Calculated properties

Within r2SCAN+rVV10, substitutional As on the N site in zinc cyanamide [C2, No. 5] (1 in 16) is found to have a substitutional energy of 2.42 eV. P substituting for Se in Cd2HgS2Se [Imm2] (1 in 5) was studied in r2SCAN-L (remark: doubtful: the moment doesn't fit the electron count, so bands are partly filled on this k-mesh), where its net spin magnetisation per cell equals 0.852 μB and its maximum local spin moment equals 0.126 μB. Within r2SCAN+SOC, substitutional Lu on the Sc site (8-fold site) in Sc4PtZn2Ga [R-3m, No. 166] (1 in 16) is found to have a density of electronic states g(E) within roughly 0.4 eV on either side of the Fermi level of 0.506 states/eV per atom. B5N4P(100) [I-4, No. 82] (12.1 Å film) was studied in r2SCAN+D4, where its surface energy equals 3.90 J/m2. Sr3Si5 [P31m, No. 157] was studied in MGGAC, where its density of electronic states g(E) within roughly 0.4 eV on either side of the Fermi level equals 0.256 states/eV per atom. The (010) surface of BeZn2S3 [Imm2] (5.5 Å film) was studied in r2SCAN, where its surface energy equals 0.65 J/m2. FrCdI3(001) [C2/m, No. 12] (18.2 Å film) was studied in mBEEF, where its computed direct gap Eg,dir equals 3.683 eV. Within r2SCAN, Co substituting for Si in ZrNi2Si2 [I4/mmm] (1 in 10) is found to have a substitutional energy of 2.38 eV. Within mBEEF, Sc8MnFeAl6 [I4/mmm] is found to have a density of electronic states g(E) within roughly 0.4 eV on either side of the Fermi level of 0.531 states/eV per atom, a spin polarization near EF of -18.17 % and a maximum local spin moment of 3.848 μB. Within EAM (force field), Ti4NiAg [P4/mmm, No. 123] is found to have an elastic constant C44 of 61.76 GPa, a Poisson's ratio from the Hill-averaged bulk and shear moduli of 0.352, a polycrystalline longitudinal sound velocity of 5.025 km/s, a S-wave velocity of the polycrystalline material of 2.400 km/s and a Debye temperature derived from elastic moduli of 314.7 K. Within PBEsol, RbLi2AcBi2(11-20) [P-3m1, No. 164] (9.8 Å film) is found to have a surface energy of 0.54 J/m2. Within r2SCAN, TaNb6Mo2(100) [C2/m, No. 12] (4.9 Å film) is found to have a density of electronic states g(E) within roughly 0.2 eV on either side of the Fermi level of 0.800 states/eV per atom. Within BEEF-vdW, a film, in (10-11) orientation, of Ti4Mo3 (about 11 Å thick ({433} on the underlying cubic axes), with Nb for the outermost Ti) is found to have a computed band-gap energy of 0.00 eV. Within r2SCAN, Fe4Rh5Zn(110) [P4/mmm, No. 123] (8.4 Å film) is found to have a work function Φ of 4.78 eV. Measurements on SrB6 (Pm-3m) find a band gap of 1.0 eV (cubic hexaboride (CaB6 type), 20 K, ARPES). strontium hexaboride [Pm-3m, No. 221] was studied in HSE06, where its computed widest gap in the density of states around EF equals 0.404 eV and its computed energy of the lowest unoccupied state relative to the highest occupied state equals 0.404 eV. A neutral vacancy on the Si sublattice (14-fold site) in TiTaNi2Si2 [Amm2, No. 38] (24-atom cell, from the pure elements) was studied in MACE-MPA-0 (machine-learned potential) (remark: doubtful: it relaxed to a cell whose proportions differ from the given one's by over 8%), where its energy of formation equals 1.45 eV. Within PBEsol, Y6As2P3Bi [C2, No. 5] is found to have a mean atomic volume of 23.9 Å³ per atom. Within PET-OMat-S (machine-learned potential), substitutional In on the Ga site (site 1 of 2) in Ga3Al4As7 [I-4m2, No. 119] (1 in 6) is found to have a substitutional energy of 0.33 eV. Sn substituting for P in K2BaMgP2O8 [P-3m1] (1 in 6) was studied in PBEsol, where its net spin magnetisation per cell equals 1 μB and its maximum local spin moment equals 0.442 μB. ytterbium(II) bromide(001) [Pnnm, No. 58] (10.6 Å film) was studied in SCAN+rVV10 (remark: 4f levels left out), where its E_vac − E_VBM equals 6.77 eV. The (010) surface of InGaTe3 [Cc] (19.2 Å film) was studied in HSE06, where its surface energy equals 0.25 J/m2. Within PBEsol, Nb3VN4 [P3m1, No. 156] is found to have a mean atomic volume of 12.2 Å³ per atom. Zn3S2Te(010) [Imm2, No. 44] (11.9 Å film) was studied in HSE06, where its average distance from each atom to its closest neighbor equals 2.365 Å, its vertical distance between the film's topmost and bottommost nuclei equals 10.28 Å and its minimum distance between any two atoms equals 2.289 Å. CsVCl6(010) [C2/m, No. 12] (13.8 Å film) was studied in r2SCAN, where its E_vac − E_CBM equals 6.37 eV.